Computed values

We ran HSE06 on BeZnSi2As4 [No. 82] and found that its V/N is 20.2 A^3/atom.
When a (0 1 0) slab of CaAg3Ga3 [No. 11] (8.7 Å thick layer) is calculated with r2SCAN (remark: doubtful: it includes the strain energy of another functional's geometry), the surface energy σ is 0.79 J m-2.
When the (100) surface of HfNb2Si2 [P4/mbm] (6.8 Å film) is calculated with LDA, the density of states within about 0.2 eV of the Fermi energy is 1.078 states/eV per atom.
We ran PBEsol on the (110) surface of CrZn4 [I4/m] (4.2 Å film) and found that its calculated band gap E_g is 0.00 eV.
When a (0 1 0) slab of CoPt2Ni3 [No. 8] (3.9 Å thick layer) is calculated with HSE06 (remark: doubtful: it includes the strain energy of another functional's geometry), the surface energy σ is 1.92 J m-2.
When a neutral Si vacancy (site 7 of 10) in SnSi10C [Pm] (48-atom cell) is calculated with LDA (remark: doubtful), the cell spin magnetic moment is 0.002 Bohr magnetons and the max. atomic spin moment m_s is 0.000 Bohr magnetons.
We ran TASK on Pb substituting for Na in NaBeAs [P63/mmc] (1 in 8) and found that its calculated largest E_g near the Fermi energy is 1.097 eV and its calculated energy separation between the highest filled and lowest empty states is 0.000 eV.
When a (1 1 0) slab of HfPd5In4 [No. 123] (4.7 Å thick layer) is calculated with r2SCAN+SOC, the density of states within about 0.2 eV of the Fermi energy is 0.504 states/eV per atom.
We ran EAM (force field) on a (1 1 0) slab of Ag5Cu2 [No. 139] (10.0 Å thick layer) and found that its surface energy σ is 1.10 J m-2.
We ran BEEF-vdW on ordered Mg2.5Zn6.5Pt10Sn [No. 12] (middle pair) (remark: doubtful: it includes the strain energy of another functional's geometry) and found that its E_int of the pair (< 0 for attraction) is 0.004 eV.
When Zr2CoGa [No. 11] is calculated with PBEsol, the density of states within about 0.2 eV of the Fermi energy is 0.817 states/eV per atom, the Voigt–Reuss–Hill shear modulus is 44.84 GPa, the VRH-averaged elastic modulus E is 120.8 GPa, the ν_VRH is 0.347, the polycrystalline longitudinal sound velocity is 5.092 km/s and the v_t (polycrystal) is 2.463 km/s.
We ran HSE06 on a (11-20) slab of Mg2Pb3S3Se2 [No. 160] (6.0 Å thick layer) and found that its surface energy σ is 0.51 J m-2.
We ran r2SCAN on Cu_Ni (site 2 of 2) in FeCoNiB3 [No. 8] (site fraction 1/6) (remark: doubtful) and found that its substitutional energy is 1.15 eV.
We ran r2SCAN on Fe2Au4Pd3 [No. 12] and found that its total magnetic moment per atom is 0.82 μB per atom.
When H_i^{0} in Ti2Te [No. 139] (periodic cell with 27 atoms) is calculated with r2SCAN, the max. displacement of host atoms is 0.052 angstrom.
We ran HSE12s on a (1 1 0) slab of Sr4Mg5La [No. 123] (8.6 Å thick layer) and found that its density of states within about 0.2 eV of the Fermi energy is 0.962 states/eV per atom.
We ran PBEsol on KLiRhF6 [P312] and found that its max. atomic spin moment m_s is 0.589 Bohr magnetons.
We ran OFR2 on I_Te (site 2 of 2) in mitrofanovite Pt3Te4 [No. 166] (site fraction 1/16) and found that its density of states within about 0.4 eV of the Fermi energy is 0.350 states/eV per atom.
When a (11-20) slab of RbHS [No. 160] (7.7 Å thick layer) is calculated with HSE12s, the calculated lowest direct band-gap energy E_dir is 3.784 eV.
We ran PBEsol on a (10-10) slab of ScPd6Sn2 [No. 189] (19.4 Å thick layer) and found that its surface energy σ is 1.33 J m-2.
We ran r2SCAN+SOC on Hf2Mo3Si4 [P21/c] and found that its V/N is 15.4 A^3/atom.
When a (1 0 0) slab of Ba2Ag2CoO2Se2 [No. 139] (6.0 Å thick layer) is calculated with r2SCAN, the calculated band gap E_g is 0.00 eV. Measurements on bulk Ba2Ag2CoO2Se2 (I4/mmm) find a band gap of 1.49 eV (optical).
We ran HSEsol on a (11-20) slab of KPrS2 [No. 166] (4.1 Å thick layer) (remark: doubtful: this k-mesh is coarse for a metal) and found that its conduction band minimum below the vacuum level is 1.56 eV.
We ran r2SCAN on Va_O^{0} (site 8 of 8) in HfTi2VO8 [No. 8] (36-atom host supercell, chemical potentials taken from the elemental phases) and found that its E_f is 3.64 eV.